r2SCAN+U predicts that BaCo2(PO4)2 in P-3 has a mean atomic volume of 15 Å³/atom. Experiment gives BaCo2(PO4)2 (P-3) a volume of 15.01 Å³/atom (diffraction).
r²SCAN predicts that BaSrPI in P2_1/m has a net spin moment of 0.0 μ_B/atom.
GGA-PBE predicts that Y3Sn in P6_3/mmc has a D_calc of 5.61 g/cc, a formation energy ΔEcp relative to the most competing phases of 108 meV per atom, an atomization energy per atom of 4.34 eV per atom and a DOS(EF) of 1.39 per eV per atom.
r²SCAN predicts that K2ZnSiTe4 in I-4 has a D_calc of 4.00 g/cc, a formation energy ΔEcp relative to the most competing phases of 20 meV per atom and an atomization energy per atom of 2.84 eV per atom.